Computed values

Task: estimate the rev-vdW-DF2 result for SnO in Cmce (started as Cmce (form 1)).
Answer: cell volume per atom 18.0 Å3/atom
Experimentally, SnO (P4/nmm) has a volume of 17.46 Å³/atom (diffraction).

Q: What does PBE+U give for tetragonal Tm$_2$GdMn$_6$Ge$_6$ in I4/mmm, no. 139?
A: The cell volume per atom is 16.7 Å3/atom.

Q: What does rev-vdW-DF2 give for a freestanding sheet of SnBi$_2$Se$_4$?
A: The ⟨d$_{NN}$⟩ is 2.880 Å, the geometric thickness (center to center of the outermost atoms) is 10.90 Å, the a-axis lattice constant is 4.147 Å and the ⟨d$_{NN}$⟩ (Bi site, 6-fold coordination) is 2.980 Å.

Q: What does DFT-PBEsol give for monoclinic ordered Sn$_{0.5}$Ge$_{2.5}$N$_4$ in Pm, no. 6 (remark: doubtful)?
A: The direction-averaged hole mass m$_h$ (harmonic mean) is 4.629 m₀.